Ca5 In2 Sb6 (space group Pbam, no. 55), start: r²SCAN by GW (G₀W₀@r²SCAN) → calculated E_gap 0.78 eV [experiment: optical gap = 0.64 eV (Ca5Ga2As6 type, optical absorption)]
Ag2S (space group Cmcm) by r²SCANh → calculated E_gap 2.17 eV [experiment: Ag2S (monoclinic, P21/c): band gap = 1.0 eV]
Ba1 Br6 Cs2 Sr1 (space group P21/c, no. 14) by HSE06 hybrid DFT → calculated E_gap 5.79 eV
Ir1 La2 (space group Fm-3m, no. 225) by r2SCAN meta-GGA → calculated E_gap 0.00 eV
BaSn2Bi (space group R-3m) by r²SCAN+rVV10 → calculated E_gap 0.00 eV
C1 O3 Ra1 (space group P21/m, no. 11) by HSE06 hybrid DFT → calculated E_gap 6.13 eV
Bi3 La2 Pt5 (space group Ibam, no. 72) by r2SCAN meta-GGA → calculated E_gap 0.00 eV
Gd3 N1 Te3 (space group Pnma, no. 62) by r²SCAN+rVV10 → calculated E_gap 0.85 eV
Bi2 F13 In3 O1 (space group P-1, no. 2) by r²SCAN+rVV10 → calculated E_gap 2.25 eV
Cs1 Ir1 O8 S2 (space group P-3, no. 147) by HSE06 hybrid DFT → calculated E_gap 4.38 eV
Hf2ZnGaGe2 (space group Immm) by r2SCAN meta-GGA → calculated E_gap 0.00 eV
P3 Pt2 Sb1 (space group P21, no. 4) by r²SCAN+rVV10 → calculated E_gap 0.40 eV
RaTa2Se4 (space group Pbcm) by HSE06 hybrid DFT → calculated E_gap 0.75 eV
Ba1 Ca1 In2 Pd3 Pt1 Tl2 (space group Pm, no. 6) by GGA-PBEsol → calculated E_gap 0.00 eV
Br5 Cs1 Sn2 (space group I4/mcm, no. 140) by HSE06 with spin-orbit coupling → calculated E_gap 3.02 eV [experiment: optical gap = 3.3 eV (powder, diffuse reflectance)]
Mg2Sc2Sn2O9 (space group Pbcn) by HSE06 hybrid DFT → calculated E_gap 5.45 eV
Nb1 O11 Ti3 V1 (space group P21/m, no. 11) by HSE06 hybrid DFT → calculated E_gap 2.30 eV
Gd12Ga4O23 (space group Pm) by HSE06 hybrid DFT → calculated E_gap 3.60 eV
Ir2 Si1 Te3 (space group P21, no. 4) by r²SCAN+rVV10 → calculated E_gap 0.08 eV
O8 P2 Pb1 Sn1 (space group P21/c, no. 14) by r²SCAN+rVV10 → calculated E_gap 4.76 eV
S4 Si1 Sr2 (space group P21/m, no. 11) by evGW0 → calculated E_gap 5.03 eV [experiment: band gap = 4.35 eV (monoclinic P21/m, powder, diffuse reflectance)]
Ca3LaFe8As8 (space group P4/mmm) by r2SCAN meta-GGA → calculated E_gap 0.00 eV
Mo8 S15 Tc1 (space group P3m1, no. 156) by HSE06 hybrid DFT → calculated E_gap 0.99 eV
Ru3 Ta2 Zn2 (space group I4/mmm, no. 139) by r2SCAN meta-GGA → calculated E_gap 0.00 eV
Li2Gd4Bi8O19 (space group C2) by r2SCAN meta-GGA → calculated E_gap 2.40 eV
ThMg35B72 (space group P6/mmm) by DFT-LDA → calculated E_gap 0.00 eV
Mn1 O6 Se2 (space group P21/c, no. 14) by HSE06 hybrid DFT → calculated E_gap 3.39 eV
Al1 F31 Mg7 O1 Zn8 (space group Cm, no. 8) by r²SCAN+rVV10 → calculated E_gap 4.08 eV
B1 F4 K1 (space group P213, no. 198) by HSE06 hybrid DFT → calculated E_gap 10.25 eV
Cu1 Er1 O2 (space group R-3m, no. 166) by HSE06 hybrid DFT (remark: 4f levels left out) → calculated E_gap 3.96 eV
Al1 Fe1 Ga1 Se4 (space group P222, no. 16) by HSE06 hybrid DFT → calculated E_gap 2.41 eV
Sn4O7(NO3)2 (space group P21) by HSE06 hybrid DFT → calculated E_gap 2.74 eV